Computed values

1. MgAlO(BO3) (space group #37): r²SCAN V/N 11 Å3/atom; vs expt.: MgAlO(BO3) (Pnma): volume = 8.66 Å³/atom (diffraction)